DFT results

Calculations on Li5GaPb (R3m) with r²SCAN yield a bulk modulus of 29 GPa.
Calculations on ScVB4 (P6/mmm) with r²SCAN yield a bulk modulus of 240 GPa.
Calculations on high-pressure clinoenstatite (MgSiO3) (No. 15) with r²SCAN yield a bulk modulus of 121 GPa. When it is measured, the bulk modulus is 104 GPa (clinoenstatite HP-C2/c, high-pressure phase).
With GGA-PBE, we obtain for LuAu4 (No. 87) a bulk modulus of 121 GPa.
Calculations on YIrBe (No. 62) with r²SCAN yield a bulk modulus of 113 GPa.
Calculations on CaAu2O4 (No. 88) with r²SCAN yield a bulk modulus of 114 GPa.
Calculations on LiHoF4 (No. 65) with r²SCAN+rVV10 yield a bulk modulus of 102 GPa.
Calculations on Lu2PaS4 (P2/m) (no spin) with r²SCAN yield a bulk modulus of 79 GPa.
With r²SCAN, we obtain for Ti4Re3Cu (Im-3m) a bulk modulus of 217 GPa.
With GGA-PBE, we obtain for Gd2BeB7 (No. 26) a bulk modulus of 146 GPa.
With GGA-PBE, we obtain for MnSi (Pm-3m) a bulk modulus of 227 GPa. In experiments on MnSi (P213), the bulk modulus is 167 GPa (X-ray diffraction in a diamond anvil cell).
With r²SCAN, we obtain for RhAsSe (No. 29) a bulk modulus of 142 GPa.
Calculations on Li2CaGeO4 (No. 121) with r²SCAN yield a bulk modulus of 93 GPa.
Calculations on CsSrCl3 (P213) with r²SCAN yield a bulk modulus of 21 GPa.
With r²SCAN+rVV10, we obtain for triclinic Mg2B2O5 a bulk modulus of 132 GPa.
Calculations on Sc3Pd2Au5Zn4 (No. 166) with r²SCAN yield a bulk modulus of 126 GPa.
With r²SCAN, we obtain for Ta3Re2GeSi2 (No. 63) a bulk modulus of 234 GPa.
With r²SCAN, we obtain for NbW8Cr (No. 160) a bulk modulus of 297 GPa.
With r²SCAN, we obtain for EuMn2B6 (No. 71) a bulk modulus of 186 GPa.
With r²SCAN, we obtain for La3Ga (P63/mmc) a bulk modulus of 40 GPa.
With r²SCAN, we obtain for PtSbAs (No. 198) a bulk modulus of 133 GPa.
With r²SCAN, we obtain for Na2Cu2ZnTe3 (No. 186) a bulk modulus of 38 GPa.
Calculations on NiGeO3 (No. 148) with r²SCAN yield a bulk modulus of 218 GPa.
Calculations on CsMgSb (No. 194) with r²SCAN yield a bulk modulus of 21 GPa.